Simulation summary

Formula & Symmetry & Theory & Result & experiment \\
\hline
La6MoO12 & R-3 & DFT (r2SCAN) & phonon-induced slope of Eg(T) at 300 K without thermal expansion -0.94 meV/K; zero-point vibrational correction to the bandgap without lattice expansion -888 meV; phonon-induced band gap shift at 300 K (fixed lattice, including zero-point motion) -1073 meV & - \\
Cu2InBS4 & I-4 & DFT (r2SCAN) & phonon-induced slope of Eg(T) at 300 K without thermal expansion -0.32 meV/K; zero-point vibrational correction to the bandgap without lattice expansion -88 meV; phonon-induced band gap shift at 300 K (fixed lattice, including zero-point motion) -149 meV & - \\
Ba3SbP & P21/c & DFT (r2SCAN) & slope of Eg(T) at T = 300 K -0.49 meV/K; energy gap shift due to zero-point motion -117 meV; band gap renormalization at 300 K -216 meV; ΔEg (0 K → 300 K) -99 meV; mean ε∞ 8.60 & - \\
AgCuCdSiS4 & I-4 & DFT (r2SCAN) & slope of Eg(T) at T = 300 K -0.32 meV/K; energy gap shift due to zero-point motion -103 meV; band gap renormalization at 300 K -155 meV; ΔEg (0 K → 300 K) -52 meV; mean ε∞ 6.50 & - \\
YCuOSe & P4/nmm & DFT (r2SCAN) & slope of Eg(T) at 300 K from lattice expansion alone -0.29 meV/K; zero-point lattice expansion (ZPLE) contribution to the band gap ZPR -35 meV; band gap shift at 300 K due to zero-point and thermal lattice expansion -101 meV & - \\
ordered Sc0.25Al0.75N & Cm & DFT (r2SCAN) & slope of Eg(T) at 300 K from lattice expansion alone -0.05 meV/K; zero-point lattice expansion (ZPLE) contribution to the band gap ZPR -45 meV; band gap shift at 300 K due to zero-point and thermal lattice expansion -50 meV & - \\
ordered InAs0.25P0.75 & Amm2 & DFT (r2SCAN) & slope of Eg(T) at 300 K from lattice expansion alone -0.07 meV/K; zero-point lattice expansion (ZPLE) contribution to the band gap ZPR -21 meV; band gap shift at 300 K due to zero-point and thermal lattice expansion -29 meV & - \\
α-GeSe & Pnma & DFT (r2SCAN) & phonon-induced slope of Eg(T) at 300 K without thermal expansion -0.19 meV/K; zero-point vibrational correction to the bandgap without lattice expansion -44 meV; phonon-induced band gap shift at 300 K (fixed lattice, including zero-point motion) -81 meV & - \\
MgCdSe2 & R3m & DFT (r2SCAN) & slope of Eg(T) at T = 300 K -0.61 meV/K; energy gap shift due to zero-point motion -98 meV; band gap renormalization at 300 K -235 meV; ΔEg (0 K → 300 K) -137 meV; mean ε∞ 5.20 & - \\
wurtzite ZnSe & P63mc & DFT (r2SCAN) & slope of Eg(T) at 300 K from lattice expansion alone -0.12 meV/K; zero-point lattice expansion (ZPLE) contribution to the band gap ZPR -20 meV; band gap shift at 300 K due to zero-point and thermal lattice expansion -43 meV & - \\
CaSiO3-walstromite & - & DFT (r2SCAN) & phonon-induced slope of Eg(T) at 300 K without thermal expansion -1.14 meV/K; zero-point vibrational correction to the bandgap without lattice expansion -743 meV; phonon-induced band gap shift at 300 K (fixed lattice, including zero-point motion) -933 meV & - \\
Mg3HgS4 & Pmn21 & DFT (r2SCAN) & phonon-induced slope of Eg(T) at 300 K without thermal expansion -0.73 meV/K; zero-point vibrational correction to the bandgap without lattice expansion -181 meV; phonon-induced band gap shift at 300 K (fixed lattice, including zero-point motion) -329 meV & - \\
BaYCuS3 & Cmcm & DFT (r2SCAN) & slope of Eg(T) at T = 300 K -0.27 meV/K; energy gap shift due to zero-point motion -111 meV; band gap renormalization at 300 K -159 meV; ΔEg (0 K → 300 K) -48 meV; mean ε∞ 6.00 & - \\
Ag2CdSnSe2S2 & C2 & DFT (r2SCAN) & phonon-induced slope of Eg(T) at 300 K without thermal expansion 0.18 meV/K; zero-point vibrational correction to the bandgap without lattice expansion -39 meV; phonon-induced band gap shift at 300 K (fixed lattice, including zero-point motion) 30 meV & - \\
ordered CdTe0.5Se0.5 & I-42d & DFT (r2SCAN) & slope of Eg(T) at T = 300 K -0.32 meV/K; energy gap shift due to zero-point motion -50 meV; band gap renormalization at 300 K -122 meV; ΔEg (0 K → 300 K) -72 meV; mean ε∞ 7.10 & - \\
trirutile MgTa2O6 & - & DFT (r2SCAN) & slope of Eg(T) at T = 300 K -0.24 meV/K; energy gap shift due to zero-point motion -506 meV; band gap renormalization at 300 K -528 meV; ΔEg (0 K → 300 K) -22 meV; mean ε∞ 4.70 & - \\
2H-YCuO2 & P63/mmc & DFT (r2SCAN) & phonon-induced slope of Eg(T) at 300 K without thermal expansion -0.64 meV/K; zero-point vibrational correction to the bandgap without lattice expansion -304 meV; phonon-induced band gap shift at 300 K (fixed lattice, including zero-point motion) -432 meV & - \\
ordered Ga0.5Al0.5Sb & P-4m2 & DFT (r2SCAN) & slope of Eg(T) at 300 K from lattice expansion alone -0.01 meV/K; zero-point lattice expansion (ZPLE) contribution to the band gap ZPR -8 meV; band gap shift at 300 K due to zero-point and thermal lattice expansion -6 meV & - \\
AgCuCdSiTe4 & I-4 & DFT (r2SCAN) & slope of Eg(T) at 300 K from lattice expansion alone -0.08 meV/K; zero-point lattice expansion (ZPLE) contribution to the band gap ZPR -13 meV; band gap shift at 300 K due to zero-point and thermal lattice expansion -27 meV & - \\
Mg2CdTe3 & Cc & DFT (r2SCAN) & slope of Eg(T) at 300 K from lattice expansion alone -0.15 meV/K; zero-point lattice expansion (ZPLE) contribution to the band gap ZPR -22 meV; band gap shift at 300 K due to zero-point and thermal lattice expansion -51 meV & - \\
6H-SiC & - & DFT (r2SCAN) & slope of Eg(T) at 300 K from lattice expansion alone 0.00 meV/K; zero-point lattice expansion (ZPLE) contribution to the band gap ZPR 0.00 meV; band gap shift at 300 K due to zero-point and thermal lattice expansion 0.00 meV & - \\
FeSi4P4 & P1 & DFT (r2SCAN) & slope of Eg(T) at T = 300 K -0.24 meV/K; energy gap shift due to zero-point motion -78 meV; band gap renormalization at 300 K -116 meV; ΔEg (0 K → 300 K) -38 meV; mean ε∞ 14.70 & - \\
ordered Mg0.5Zn0.5O & Pmc21 & DFT (r2SCAN) & slope of Eg(T) at 300 K from lattice expansion alone -0.05 meV/K; zero-point lattice expansion (ZPLE) contribution to the band gap ZPR -28 meV; band gap shift at 300 K due to zero-point and thermal lattice expansion -34 meV & - \\
CdZn2O3 & Cc & DFT (r2SCAN) & phonon-induced slope of Eg(T) at 300 K without thermal expansion -0.24 meV/K; zero-point vibrational correction to the bandgap without lattice expansion -152 meV; phonon-induced band gap shift at 300 K (fixed lattice, including zero-point motion) -194 meV & - \\
ordered ZnSe0.875S0.125 & F-43m & DFT (r2SCAN) & slope of Eg(T) at T = 300 K -0.41 meV/K; energy gap shift due to zero-point motion -86 meV; band gap renormalization at 300 K -170 meV; ΔEg (0 K → 300 K) -84 meV; mean ε∞ 6.30 & - \\
HgCd3Se4 & P-43m & DFT (r2SCAN) & phonon-induced slope of Eg(T) at 300 K without thermal expansion -0.09 meV/K; zero-point vibrational correction to the bandgap without lattice expansion -38 meV; phonon-induced band gap shift at 300 K (fixed lattice, including zero-point motion) -53 meV & - \\
alpha-TeO2 & P41212 & DFT (r2SCAN) & slope of Eg(T) at T = 300 K -0.82 meV/K; energy gap shift due to zero-point motion -420 meV; band gap renormalization at 300 K -574 meV; ΔEg (0 K → 300 K) -154 meV; mean ε∞ 5.00 & electronic permittivity = 5.38 (alpha, tetragonal paratellurite, single crystal, along c, 300 K, FT-IR reflectance) \\
half-Heusler TiRhSb & F-43m & DFT (r2SCAN) & slope of Eg(T) at 300 K from lattice expansion alone -0.02 meV/K; zero-point lattice expansion (ZPLE) contribution to the band gap ZPR -2 meV; band gap shift at 300 K due to zero-point and thermal lattice expansion -5 meV & - \\
SrMg2(PO4)2 & P-3 & DFT (r2SCAN) & slope of Eg(T) at 300 K from lattice expansion alone -0.04 meV/K; zero-point lattice expansion (ZPLE) contribution to the band gap ZPR -31 meV; band gap shift at 300 K due to zero-point and thermal lattice expansion -34 meV & - \\
MgZn3O4 & Pmn21 & DFT (r2SCAN) & slope of Eg(T) at 300 K from lattice expansion alone -0.03 meV/K; zero-point lattice expansion (ZPLE) contribution to the band gap ZPR -18 meV; band gap shift at 300 K due to zero-point and thermal lattice expansion -19 meV & - \\
Ag2O3 & Fdd2 & DFT (r2SCAN) & slope of Eg(T) at T = 300 K -0.28 meV/K; energy gap shift due to zero-point motion -83 meV; band gap renormalization at 300 K -133 meV; ΔEg (0 K → 300 K) -50 meV; mean ε∞ 11.40 & - \\
RhSbSe & P213 & DFT (r2SCAN) & phonon-induced slope of Eg(T) at 300 K without thermal expansion -0.32 meV/K; zero-point vibrational correction to the bandgap without lattice expansion -49 meV; phonon-induced band gap shift at 300 K (fixed lattice, including zero-point motion) -116 meV & - \\